How well do first-principles methods describe HoPd2Si2 (I4/mmm)?

### Lattice constant a
| source | value | notes |
|---|---|---|
| GGA-PBEsol | 4.097 Å | calculated |
| measured | 4.16 Å | diffraction |

### Lattice constant c
| source | value | notes |
|---|---|---|
| GGA-PBEsol | 9.933 Å | calculated |
| measured | 10.022 Å | diffraction |

### Volume
| source | value | notes |
|---|---|---|
| r²SCAN | 16.81 Å³/atom | calculated |
| PET-OMat-S (machine-learned potential) | 17.08 Å³/atom | calculated |
| SCAN+rVV10 | 16.47 Å³/atom | calculated |
| GGA-PBEsol | 16.67 Å³/atom | calculated |
| measured | 17.34 Å³/atom | diffraction |